lead diselenide (PbSe<sub>2</sub>) (space group Pa-3), biaxially strained by +2.4% in the (111) plane | DD-RSH-CAM | calculated smallest valence-to-conduction band gap at the same k-point: 1.161 eV
RbMgTlF4 (space group I4mm), +2.4% biaxial strain in the (001) plane | SCAN+rVV10 | calculated smallest valence-to-conduction band gap at the same k-point: 4.705 eV
MgZn<sub>3</sub>O<sub>4</sub> (space group Pmmm), in the unit cell of MgCd<sub>3</sub>O<sub>4</sub> | DFT-PBEsol | calculated smallest valence-to-conduction band gap at the same k-point: 0.333 eV [experiment: Mg0.25Zn0.75O (alloy, wurtzite, P63mc): band gap 3.8 eV (film, 300 K, optical absorption)]
Cs<sub>2</sub>SnCl<sub>4</sub>Br<sub>2</sub> (space group I4/mmm) | DFT-HSE06 | calculated smallest valence-to-conduction band gap at the same k-point: 3.485 eV